cadmium phosphide (Cd₃P₂) (Pn3̄m, cubic) / GGA-PBEsol / heat of formation 0.21 eV per atom [experiment: Cd3P2 (P42/nmc): formation enthalpy = -24 kcal/mol]
carbon dioxide (CO₂) (Pna2₁, orthorhombic) / SevenNet-0 (machine-learned potential) / cell volume per atom 7.7 Å³/atom [experiment: CO2 (Pa-3): volume = 14.82 Å³/atom (150 K, diffraction)]
BaFe₂S₄ (P6₃22, hexagonal), uniaxial strain ε = -2% along [112̄0] / PET-OMat-S (machine-learned potential) / elastic strain energy 0.561 meV per atom / σ (uniaxial, tension positive) -0.391 GPa
rock-salt cadmium selenide, under uniaxial strain of +3.6% in the [111] direction, other dimensions fixed / LDA (VWN) (remark: doubtful) / density of states within about 0.2 eV of the Fermi energy 0.250 states/eV per atom
MgCo2O3 (P3m1) / PET-OMat-S (machine-learned potential) (remark: without LO-TO splitting) / highest optical phonon frequency at Γ 576 cm-1
CrTiCN (P4/mmm, tetragonal) / LAK (remark: not the ground state) / calculated band-gap energy 0.00 eV
rock-salt tin monophosphide / GGA-PBEsol / ρ_calc 5.929 g cm⁻³ / ⟨dNN⟩ 2.757 Å / lattice parameter a 5.515 Å / mean P-site bond distance (CN = 6) 2.757 Å [experiment: density = 5.86 g/cm³ (NaCl type, high-pressure phase quenched to ambient, powder X-ray diffraction), a = 5.536 Å (NaCl type, high-pressure phase quenched to ambient, powder X-ray diffraction)]
HfTaNb₂N₄ (P2/m, monoclinic) / DFT-LDA / cell volume per atom 10.5 Å³/atom
ordered Al₀.₇₅Ga₀.₂₅As (P4̄3m, cubic), +4.5% equibiaxial strain in (111) / GFN1-xTB (tight binding) / cell volume per atom 23.6 Å³/atom
4H hexagonal silver / rSCAN / density of states within about 0.2 eV of the Fermi energy 0.264 states/eV per atom / mean magnitude of the group velocity on the Fermi surface 14.35 10⁵ m/s
MgCd₂HgTe₄ (Pm, monoclinic), under +2.25% shear between [010] and [100] / HSE06@PBE / calculated direct gap Eg,dir 1.356 eV
Ti₂Pt₂GeSi (P4̄m2, tetragonal) / GW (G₀W₀@PBE) / calculated band-gap energy 1.28 eV